- I5 Mn1 Na1 Zn1 in R3: r²SCAN V/N 50 Å3/atom
- Eu1 Pd1 Sn2 in Cmcm: r²SCAN V/N 24 Å3/atom
- PbFe₂O₄·H₂O in Cm: r²SCAN+rVV10 V/N 12 Å3/atom
- Pt1 Sn1 Y2 in Amm2, nonmagnetic calculation: r²SCAN V/N 25 Å3/atom
- Cu1 Mg1 Mn1 Ni3 in R3m: r²SCAN V/N 13 Å3/atom
- Au2 La3 O6 Rb1 in R3̄m: HSE V/N 19 Å3/atom
- Bi1 Rb1 Te2 in R3̄m: r²SCAN V/N 39 Å3/atom
- Hf1 Pt1 Si1 in F4̄3m: GGA-PBE V/N 19 Å3/atom; vs observed: Hf1 Pt1 Si1 (Pnma): volume = 15.91 Å³/atom (diffraction)
- Ni5 P3 Y1 in Cmcm: r²SCAN V/N 13 Å3/atom
- Cd1 Mg1 Rh2 in Fm3̄m: r²SCAN V/N 16 Å3/atom
- Ba1 Sn4 Te5 in R3̄m: r²SCAN V/N 35 Å3/atom
- cesium hexafluorobismuthate (CsBiF₆) in F4̄3m: r²SCAN V/N 25 Å3/atom; vs observed: CsBiF6 (R-3): volume = 18.78 Å³/atom (diffraction)
- powellite (calcium molybdate): r²SCAN V/N 13 Å3/atom; vs observed: volume = 12.99 Å³/atom (298 K, diffraction)
- Ba2 Fe1 H6 in Fm3̄m: r²SCAN V/N 13 Å3/atom
- Al1 Te2 Tl1 in I4/mcm: r²SCAN V/N 32 Å3/atom
- Bi3CuO4Br2 in Amm2: r²SCANh V/N 19 Å3/atom